DFT results

r2SCAN meta-GGA predicts that HgZnO2 [C2/c, No. 15] has an a of 12.57 Å, a length of lattice vector b of 3.143 Å, a unit-cell parameter c of 5.746 Å, a calculated density of 9.370 g/cm^3, an average nearest-neighbor distance ⟨d_NN⟩ of 2.024 Å and a conventional-cell β of 111.5 deg.
HSE06 hybrid DFT predicts that ZnCaLiF6 [P312, No. 149] has a ΔH_f of -2.69 eV atom⁻¹.
DFT (PBEsol) predicts that VW2Si2 [P4/mbm, No. 127] has a lowest zone-center optical phonon frequency (negative if imaginary) of 56.78 1/cm, a phonon contribution to the basal-plane electrical resistivity at 300 K of 73.37 μΩ cm, a c-axis ρ_e-ph at 300 K of 109.6 μΩ cm, an electron-phonon coupling constant λ of 1.122 and an electron mean free path (EMFP) at 300 K of 1.594 nm.
r2SCAN meta-GGA predicts that SnCo2Zr [I4/mmm, No. 139] has a volume of 15.3 Å³ per atom. Experimentally, SnCo2Zr (Fm-3m) has a volume of 15.13 Å³/atom (diffraction).
rVV10 predicts that PtZr2S6 [P-3m1, No. 164] (under uniaxial strain of +1% in the [1-100] direction) has a lowest zone-center optical phonon frequency (negative if imaginary) of 27.02 1/cm.
SevenNet-l3i5 (machine-learned potential) gives Sr2CN2F2 [P-3m1, No. 164] (under uniaxial strain of -1% in the [1-100] direction) (remark: without LO-TO splitting) an ω_max(Γ) of 2138 1/cm.
N12 predicts that TiSiC2 [P3m1, No. 156] (remark: doubtful) has an orientationally averaged electronic relative permittivity ε_r,∞ of 14.71 and a n_∞ (orientational average) of 3.835.
HSE06 hybrid DFT predicts that WCoAl5 [P4/mmm] has a ΔH_f of -0.10 eV atom⁻¹.